Simulation summary

We ran r2SCAN+rVV10 on GeTe2 (P-3m1) and found that its formation energy is 0.05 eV atom⁻¹. We ran hybrid DFT (HSE06) on radium copper scandium oxide (Ra$_{2}$CuScO$_{4}$) (P4/mmm) and found that its calculated band gap is 3.65 eV. When a zinc antisite on the gallium site ($\mathrm{Zn_{Ga}}$) in ZnGaAsS (R3m) is calculated with r2SCAN, against HSE06's band edges, the acceptor level above the VBM is 0.12 eV and the deepest defect transition level, from the nearer of the VBM and CBM is 0.12 eV. When barium gallium oxide (BaGa$_{12}$O$_{19}$) (P6$_{3}$/mmc) is calculated with DFT (r2SCAN), the calculated lowest direct bandgap is 3.02 eV. We ran r2SCAN+rVV10 on Rb3SbSe3 (P213) and found that its net magnetization is 0.00 μ_B/atom. We ran G0W0 from r2SCAN (with r2SCAN's spin-orbit coupling added) on lead titanium oxide (Pb$_{2}$Ti$_{3}$O$_{8}$) (C2/m) and found that its calculated min. direct gap (G0W0, incl. SOC) is 3.35 eV and its calculated difference between the direct and fundamental band gaps (G0W0+SOC) is 0.21 eV. We ran DFT (r2SCAN) on the (110) surface of Fe$_{11}$Co$_{5}$ intermetallic (P4/mmm) and found that its surface energy γ is 2.68 J/m². We ran a search for hops corrected in HSE06 (with a learned potential, which alone relaxed some or all structures) on titanium niobium silicide (TiNbSi) (Fmmm) (ion: Si, by: vacancy, directions: 1) and found that its Si vacancy migration barrier along the lowest-energy path (HSE06) is 1.46 eV. We ran r2SCAN+U on SrCaCo(PO$_{4}$)$_{2}$ (P-1) and found that its formation energy is -2.83 eV atom⁻¹. We ran r2SCAN+rVV10 on a neutral sulfur-site vacancy ($\mathrm{V_{S}}$) in InSbS$_{4}$ (P2/m) and found that its net magnetic moment of the vacancy supercell relative to the pristine supercell is 0.00 Bohr magnetons. When B20 NiSi (P213) is calculated with DFT (r2SCAN), the net magnetization is 0.00 μ_B/atom. When IrAl31Sb8As24 (R3m) is calculated with r2SCAN+rVV10, the maximum local magnetic moment is 0.63 Bohr magnetons, the magnetization is 0.00 T and the E(lowest non-FM order) − E(FM) is -14 meV per magnetic atom. We ran DFT (r2SCAN) on tantalum copper germanide (TaCuGe$_{2}$) (P4/nmm) and found that its volume is 15.1 Å³ per atom. We ran DFT (r2SCAN) on Na$_{3}$Sr$_{9}$Rh$_{2}$ intermetallic (P-3m1) and found that its G is 8 GPa and its Young's modulus (Y) is 20 GPa. We ran DFT (r2SCAN) on Ti$_{2}$TaPt$_{5}$ intermetallic (P4/mmm) and found that its bulk modulus B is 248 GPa. When the (100) surface of SnGeO4 (Cmmm) is calculated with DFT (r2SCAN), the surface energy γ is 1.32 J/m². We ran r2SCAN+rVV10 on the (010) surface of strontium phosphide (Sr$_{3}$P$_{4}$) (Fdd2) and found that its surface energy γ is 0.73 J/m². We ran DFT (r2SCAN) on Sc$_{3}$Ni$_{2}$In$_{3}$ intermetallic (P-62m) and found that its calculated band gap is 0.00 eV. When LaZnSbO (P4/nmm) is calculated with r2SCAN+rVV10, the bulk modulus B is 69 GPa. When barium lutetium oxide (Ba$_{3}$Lu$_{4}$O$_{9}$) (R32) is calculated with hybrid DFT (HSE06), the calculated band gap is 4.72 eV. As measured, Ba3Lu4O9 (R3) has a band gap of 5.64 eV (powder, diffuse reflectance). When sodium thorium molybdenum oxide (Na$_{4}$ThMo$_{4}$O$_{16}$) (I4$_{1}$/a) is calculated with hybrid DFT (HSE06), the calculated band gap is 5.42 eV. We ran r2SCANh on Ga$_{24}$Si$_{5}$CO$_{48}$ (P2/m) and found that its net magnetization is 0.00 μ_B/atom. We ran r2SCAN+U on NaPr$_{2}$MnTi$_{2}$O$_{9}$ (P1) and found that its formation energy is -3.16 eV atom⁻¹. When gadolinium yttrium oxide (Gd$_{3}$YO$_{6}$) (R-3) is calculated with r2SCAN+rVV10, the net magnetization is 0.00 μ_B/atom. We ran the study of a defect (r2SCAN+rVV10, against HSE06's band edges) on a copper interstitial defect ($\mathrm{Cu_{i}}$) in barium bismuth oxide (BaBi$_{2}$O$_{4}$) (C2/m) and found that its defect formation energy (DFE) with E$_{F}$ at the center of the band gap, under defect-favoring growth conditions is 0.91 eV and its interstitial incorporation energy of copper from its elemental phase, with the Fermi level at the centre of the band gap is 0.91 eV. We ran DFT (r2SCAN) on the (011) surface of Mn$_{2}$Pd$_{3}$ intermetallic (Cmmm) and found that its workfunction is 4.19 eV. We ran DFT (r2SCAN) on Ta2CH2 (P-3m1) and found that its formation energy is -0.39 eV atom⁻¹. When Ca$_{2}$Zn$_{17}$ intermetallic (R-3m) is calculated with DFT (r2SCAN), the volume is 15.8 Å³ per atom. When HfRuGa intermetallic (P-62m) is calculated with DFT (r2SCAN), the formation energy is -0.70 eV atom⁻¹. When the (111) surface of lanthanum aluminum silicide (La$_{2}$Al$_{3}$Si) (Pmm2) is calculated with BEEF-vdW, on RPBE's structures, the H adsorption energy (BEEF-vdW) is -0.57 eV, the S adsorption energy (BEEF-vdW) is -2.77 eV and the difference in adsorption energies ΔE$_{ads}$(H) − ΔE$_{ads}$(S) at the BEEF-vdW level is 2.19 eV. We ran DFT (r2SCAN) on the (301) surface of LiCuIn$_{4}$ intermetallic (I422) and found that its surface energy γ is 0.49 J/m². We ran r2SCAN+U on zinc cobalt iron oxide (ZnCoFe$_{4}$O$_{8}$) (R3m) and found that its bulk modulus B is 188 GPa.